Simulation summary

1. SnCa2S4 (No. 40): DD-r2SCANH+SOC calculated largest gap near EF 4.290 eV, calculated ε(lowest unoccupied) − ε(highest occupied) 4.290 eV; vs measured: SnCa2S4 (orthorhombic): band gap = 2.32 eV
2. V2Ti (No. 139): DFT-PBEsol K0 157 GPa
3. Ca2ZrSnP2N2 (P2/m): GAM enthalpy of formation -0.16 eV per atom
4. CuBS2 (No. 122), In_Cu, on 1 of 10 sublattice sites: DFT-PBEsol calculated largest gap near EF 1.080 eV, calculated ε(lowest unoccupied) − ε(highest occupied) 0.162 eV; vs measured: undoped CuBS2 (I-42d): band gap = 3.61 eV (powder, UV-Vis diffuse reflectance)
5. Sn2Zn2Ca (No. 129), Sn_Ca[0], 30-atom supercell: DFT (r2SCAN) average displacement of first-nearest-neighbor atoms away from the defect site 0.008 Å, largest displacement of a host atom 0.047 Å
6. Ni3Co3W2 (No. 155), (10-10) surface, t_film = 9.7 Å: HISS calculated bandgap energy 0.00 eV
7. ordered Ga0.4Al0.6P0.2As0.8 (No. 160): PET-MAD-S 1.6 (machine-learned potential) lowest ω_opt(Γ) (< 0 if imaginary) 49.54 1/cm
8. Ti5RhPd4 (P4/mmm): hybrid DFT (HSE06) (remark: doubtful: it includes the strain energy of another functional's geometry) enthalpy of formation -0.62 eV per atom